Computed values

crystal & symmetry & system & theory & remark & result & measured \\
\hline
iron digermanide (FeGe2) & P42/mnm & - & SCAN+rVV10 & - & total energy with respect to the I4/mcm structure 65.18 meV/atom & - \\
Ag3AsS4 & Pmn21 & -1% biaxial strain in the (100) plane & PET-OMat-S (machine-learned potential) & - & mean atomic volume 23.1 Å³ per atom & unstrained Ag3AsS4 (Pmn21): volume = 22.33 Å³/atom (diffraction) \\
SnSSe & - & 2D sheet & DFT-r2SCAN & doubtful & ionization energy 6.69 eV & - \\
PbSb3 & R-3m & - & MS2 & - & mean atomic volume 30.1 Å³ per atom & - \\